* Tl2Mg2O5 (space group P63/mmc): DFT-r2SCAN volume 14 Å³/atom
* monoclinic Zn₂Pt₃O₈ (space group C2/m): DFT-r2SCAN volume 12 Å³/atom
* Zn2SnP2Te (space group I-4m2): DFT-r2SCAN volume 24 Å³/atom
* tetragonal NbMnFe₂Co₄ (space group I4/mmm): DFT-r2SCAN volume 12 Å³/atom
* trigonal Sr₂CdO₃ (space group P3̄m1): DFT-r2SCAN volume 16 Å³/atom
* AgAlTe2 (space group P-4m2): r2SCAN+rVV10 volume 30 Å³/atom; vs measured: AgAlTe2 (I-42d): volume 29.31 Å³/atom (diffraction)
* Y3N2S (space group P-3m1): DFT-PBEsol volume 16 Å³/atom
* ZnAl3As3S (space group Pmn21): HSEsol volume 22 Å³/atom
* Sm2IrO6 (space group I41/a): DFT-r2SCAN volume 14 Å³/atom
* tetragonal Zr₂WN₂ (space group I4/mmm): DFT-r2SCAN volume 13 Å³/atom
* monoclinic Co₂Ga₂TiO₈ (space group C2/m): r2SCAN+U volume 10 Å³/atom
* monoclinic RbK₂CoV₂O₈ (space group C2/m): r2SCAN+rVV10 volume 14 Å³/atom